DFT results

In the lab, Zn2SiO4 (R-3) shows a formation enthalpy of -1636.7 kJ/mol (298 K). According to DFT (PBEsol), Zn2SiO4 (space group Pbam) has a formation energy per atom of -2.0 eV atom⁻¹.
According to optB86b-vdW, monoclinic W3MoSi8 (space group P2/m, monoclinic) has a computed bandgap of 0.0 eV.
According to PBE+D3(BJ), trigonal Al2SeS (space group P-3m1, trigonal) has a lowest q = 0 optical phonon frequency ν_opt (minus sign if imaginary) of 23.81 cm⁻¹, an average ε_∞ of 6.362, a n_∞ (orientational average) of 2.522 and a Δn (n_e − n_o) of -0.333.
According to DFT (PBEsol), Cr3Ge (space group Pm-3m) (-0.75% biaxial strain in the (111) plane) has a volume per atom of 12 Å³/atom.
At the MACE-MPA-0 (machine-learned potential) level, monoclinic CuCdZn2O4 (space group Pm, monoclinic) shows a volume per atom of 14 Å³/atom.
At the optB86b-vdW level, δ-MoN (space group P6_3mc, hexagonal) (-0.8% biaxial strain in the (0001) plane) shows a D(E) averaged from about 0.4 eV below to about 0.4 eV above E_F of 0.393 states/eV per atom.
In experiments on unstrained Se (P3221), the volume is 27.10 Å³/atom (diffraction). At the PBE+D3(BJ) level, trigonal Se (space group P3_121, trigonal) (-2% uniaxial strain along [11-20]) shows a volume per atom of 24 Å³/atom.
At the DFT (PBE) level, orthorhombic Zr4SiC (space group Imma, orthorhombic) (+1.6% biaxial strain in the (001) plane, other dimensions held) shows a D(E) averaged from about 0.4 eV below to about 0.4 eV above E_F of 0.654 states/eV per atom.
According to r2SCAN meta-GGA, Hf2WMo3N6 (space group P3m1) (at 6 GPa) has a unit-cell parameter a of 2.893 Å, a unit cell dimension c of 17.21 Å, a volumetric mass density of 12.15 g/cc, a mean nearest-neighbour distance of 2.189 Å, a minimum first-shell distance around N of 2.165 Å and a largest N–ligand distance in the first coordination shell of 2.253 Å.
According to PET-MAD-S 1.6 (machine-learned potential), cubic Ti4C3N (space group Pm-3m, cubic) (+1.6% biaxial strain in the (001) plane, other dimensions held) has an E(ε) − E(0) of 9.615 meV per atom and a ⟨σ_∥⟩ (tension positive) of 9.178 GPa.
At the DFT (PBEsol) level, monoclinic K2SnCl6 (space group P2_1/c, monoclinic) (+2.4% biaxial strain in the (010) plane) shows a CBM effective mass of 0.76 m0.
At the DFT (PBE) level, tetragonal NbWCr2N2 (space group P4/nmm, tetragonal) (-1.5% biaxial strain in the (100) plane) shows a volume per atom of 11 Å³/atom.
According to optB88-vdW, cubic GaN (+2% biaxial strain in the (001) plane) has an E(ε) − E(0) of 6.147 meV per atom and a ⟨σ_∥⟩ (tension positive) of 4.204 GPa.
At the DFT (PBE) level, rhombohedral Au3TaSe3S (space group R3m, rhombohedral) shows a m_h* (harmonic average over directions) of 0.461 m0, a shear modulus (VRH average) of 16.31 GPa, a Young's modulus (Voigt–Reuss–Hill average) of 41.66 GPa, a second-order elastic constant C11 of 51.14 GPa and a second-order elastic constant C12 of 18.93 GPa.
At the revPBE level, calcite-type ScBO3 (+3.6% shear strain between [0001] and [1-100]) (remark: doubtful) shows a CBM effective mass of 1.56 m0.
According to DFT-LDA, monteponite (CdO) (remark: doubtful) has a D(E) averaged from about 0.2 eV below to about 0.2 eV above E_F of 0.045 states/eV per atom.
At the r2SCAN meta-GGA level, an isolated sheet of Bi2SeTe2 (remark: doubtful) shows an ionization potential of 6.1 eV.
Experiment gives CsPbI3 (Pnma) a volume of 47.46 Å³/atom (295 K, diffraction). At the r2SCAN+D3(BJ) level, cubic perovskite CsPbI3 shows a volume per atom of 50 Å³/atom.
At the WC level, monoclinic Ge2STe (space group Cm, monoclinic) (at 8 GPa) (remark: doubtful: the gap is so narrow that the bands may be crossed or inverted) shows a computed E_g (direct) of 0.162 eV.
According to DFT (PBE), tetragonal DyCo4Al8 (space group I4/mmm, tetragonal) has a formation energy per atom of -0.5 eV atom⁻¹.
At the r2SCAN+D3(BJ)-ATM level, monoclinic Ti3IrSi4 (space group Pm, monoclinic) shows a D(E) averaged from about 0.2 eV below to about 0.2 eV above E_F of 0.483 states/eV per atom.
At the SevenNet-l3i5 (machine-learned potential) level, tetragonal In2PAs (space group P-4m2, tetragonal) shows a volume per atom of 28 Å³/atom.
According to PET-MAD-S 1.6 (machine-learned potential), orthorhombic Cs3Cl2Br (space group Immm, orthorhombic) (-1.2% uniaxial strain along [100]) has an E(ε) − E(0) of 0.223 meV per atom and a σ_uniaxial (tensile > 0) of -0.132 GPa.
At the DFT (PBE) level, orthorhombic TiMo2 (space group Fmmm, orthorhombic) (-2% uniaxial strain along [010]) shows a computed bandgap of 0.0 eV.